DFT results

1. Mo2Re (Fmmm, orthorhombic), (001) biaxial strain, ε = +1%: PBEsol lattice constant a 3.132 Å, lattice constant b 4.451 Å, lattice constant c 13.10 Å, density 13.76 g/cm³, mean distance to the nearest neighbour 2.679 Å, shortest distance from Mo to its first shell of neighbours 2.679 Å
2. Al2PAs (R3m, rhombohedral): PET-OMat-S+D3(BJ) (machine-learned potential) elastic constant C44 37.36 GPa, Poisson's ratio (Hill average) 0.274, Vickers hardness (empirical estimate) 6.471 GPa, longitudinal speed of sound in a polycrystal 6.673 km/s, transverse speed of sound in a polycrystal 3.723 km/s, elastic Debye temperature 444.1 K
3. HfO2 (P42/nmc), -2% biaxial strain in the (110) plane: PBE energy relative to the unstrained cell 12.58 meV/atom, mean in-plane stress, positive in tension -9.095 GPa
4. RuCo2NiSi8 (C2/m, monoclinic): SevenNet-0 (machine-learned potential) lowest optical phonon at the zone centre (negative if imaginary) -38.23 cm⁻¹
5. C11b niobium disilicide: PET-MAD-S 1.6 (machine-learned potential) volume 15 Å³ per atom; vs observed: NbSi2 (P6222): volume 14.60 Å³/atom (diffraction)
6. CoNi2Pd (I-4m2, tetragonal): PET-OMat-S (machine-learned potential) formation energy 0.0 eV per atom
7. TaRuCoIn (P4mm), on the lattice of TaRuCoAl: PBE (remark: doubtful) Drude plasma energy (along c) 1.226 eV, resistivity times mean free path, ρλ (along c) 147.5 10⁻¹⁶ Ω m²
8. AlInN2 (Cm, monoclinic): PET-MAD-S 1.6 (machine-learned potential) volume 13 Å³ per atom
9. ferrous chloride (R-3m, rhombohedral): PET-OMat-S (machine-learned potential) (remark: doubtful: it includes the strain energy of another functional's geometry) formation energy -0.9 eV per atom; vs observed: formation enthalpy -341.8 kJ/mol (lawrencite, 298 K)
10. Nb3HfO8 (C222, orthorhombic): PBEsol volume 12 Å³ per atom
11. In2GeSiO7 (Cm, monoclinic), (001) biaxial strain, ε = -3%: PBEsol lattice constant a 6.323 Å, lattice constant b 8.539 Å, lattice constant c 4.999 Å, density 5.526 g/cm³, mean distance to the nearest neighbour 1.769 Å, shortest distance from In to its first shell of neighbours 2.062 Å
12. Ca2MnFeSi2 (P-4m2, tetragonal): PBEsol density of states within about 0.2 eV of the Fermi level 0.648 states/eV per atom, spin polarisation near the Fermi level -12.82 %, largest spin moment on one atom 2.065 μB
13. Cd3ZnS4 (P3m1), -1.2% biaxial strain in the (0001) plane: HSE06@PBE calculated band gap 2.3 eV
14. Nb6AlBi (Pm-3, cubic): optB88-vdW (remark: doubtful: it includes the strain energy of another functional's geometry) formation energy 0.0 eV per atom
15. BaZrIn6 (P4/mmm): PET-MAD-S 1.6 (machine-learned potential) shear modulus (Hill average) 24.66 GPa, Young's modulus (Hill average) 63.30 GPa, elastic constant C11 69.56 GPa, elastic constant C12 39.51 GPa, elastic constant C13 34.07 GPa, elastic constant C33 84.81 GPa
16. WVF6Cl2 (Fm-3m, cubic): PET-OMat-S (machine-learned potential) elastic constant C11 26.49 GPa, elastic constant C12 64.32 GPa, elastic constant C44 -72.32 GPa